Calculated properties

Compound, Symmetry, System, Functional, Remark, Theoretical band gap [eV], observed
trigonal tellurium (0001) surface, P3_121, 10.0 Å film, HSE06 hybrid DFT, -, 0.00, "bulk Te (P3221): band gap 0.33 eV (single crystal, 10 K, absorption edge fitted with exciton theory)"
Cs2FCl, P4/mbm, -, HSE06@PBE, -, 6.27, -
B2AlP2As (11-20) surface, P3m1, 7.0 Å film, HSE06 hybrid DFT, -, 1.51, -
Cd3Ca (111) surface, Pm-3m, 7.9 Å film, r2SCAN meta-GGA, -, 0.00, -
thortveitite-type YDS (110) surface, -, 5.4 Å film, DFT (PBE), -, 3.69, -
trimagnesium diphosphide, Pn-3m, -, PBE0@PBE, -, 2.41, Mg3P2 (Ia-3): band gap 1.6 eV (approximate value)
PtHfS4, P2/m, "2D sheet, 3 layers", HSE06 hybrid DFT, "doubtful: the cells may differ in a second way, such as a distortion that only some of them made, so their differences needn't come from the stated change", 1.54, -
Y2HfSiO7, Cm, "(010) surface, 4.6 Å film", DFT (PBE), -, 3.17, -
Ba2ZnWO6, Fm-3m, -, GW (G0W0@PBE), -, 4.38, -
ReMoS3Se, Pmn2_1, -, r2SCAN+rVV10, -, 0.00, -
Al5Cu3Ni2 (010) surface, Cm, 8.0 Å film, r2SCAN meta-GGA, -, 0.00, -
ordered Mg0.5Zn0.5Al2O4, F-43m, -, r2SCAN meta-GGA, -, 5.01, -
cubic barium dichloride (111) surface, Fm-3m, 12.8 Å film, DFT (PBE), -, 5.32, -
ordered Ga0.5Al1.5O3, R-3, -, r2SCAN meta-GGA, -, 5.54, "Ga0.5Al1.5O3 (alloy, R-3c): band gap 7.88 eV (film, XPS energy-loss onset)"
ordered In0.375Al0.375Ga0.25As, Pm, -, HSE03, -, 1.45, -
tungsten monophosphide, -, "thin (100)-oriented layer, about 8 Å thick, with Bi for the outermost P", WC, -, 0.00, -